Calculated properties

BaGdO3 (space group R-3c), neutral Gd vacancy, 30-atom cell
functional: PBEsol
mean radial displacement of the defect's first coordination shell (positive outward): 0.122 Å
largest displacement magnitude among host-lattice atoms: 0.470 Å

LaHfRh2 (space group P4/mmm)
functional: TM
density of states N(E) averaged over approximately EF ± 0.2 eV: 0.837 states/eV per atom
⟨vF⟩: 3.179 10⁵ m/s

BiNbO4 (space group Cmc21)
functional: MS2
calculated direct gap Eg,dir: 2.927 eV
lab value: BiNbO4 (P-1): optical gap = 3.36 eV (at an unstated temperature, by diffuse reflectance, on a polycrystal)

orthorhombic RbIO3 (space group Pmn2_1, orthorhombic), (100) facet, 12.6 Å thick film
functional: HSE06
E_vac − E_VBM: 6.7 eV

ZrNi4P2 (space group P42/mnm)
functional: HSEsol
density of states N(E) averaged over approximately EF ± 0.4 eV: 0.496 states/eV per atom

orthorhombic Nb2WVS8 (space group Pmm2, orthorhombic)
functional: r2SCAN+D3(BJ)
E_f: -1.2 eV/atom

orthorhombic ordered Ta0.5Nb0.5W (space group Pmmm, orthorhombic), neutral Vac_Nb, supercell of 32 atoms
functional: r2SCAN
mean radial displacement of the defect's first coordination shell (positive outward): -0.075 Å
largest displacement magnitude among host-lattice atoms: 0.102 Å

LuHCl (space group R-3m), sheet, 1 layer
functional: HSE06+D3(BJ)
density of states N(E) averaged over approximately EF ± 0.2 eV: 0.113 states/eV per atom

monoclinic MgCdTi2N4 (space group Pc, monoclinic)
functional: HSE06
calculated Eg: 3.4 eV

orthorhombic Ca4AuGa3 (space group Pmm2, orthorhombic), Pt_Au, 1 of 4 replaced
functional: SevenNet-l3i5 (machine-learned potential)
remark: doubtful: it relaxed to a cell whose proportions differ from the given one's by over 8%
energy of substitution: -0.5 eV

monoclinic GaAl3N2As2 (space group Pm, monoclinic), neutral Al_Ga, supercell of 32 atoms
functional: r2SCAN
density of states N(E) averaged over approximately EF ± 0.4 eV: 0.027 states/eV per atom

orthorhombic NaNb3O8 (space group Ibam, orthorhombic), W_Nb (8-fold site), 1 of 6 replaced
functional: r2SCAN
cell spin magnetic moment: 1 μ_B
maximum site-projected spin moment: 0.474 μ_B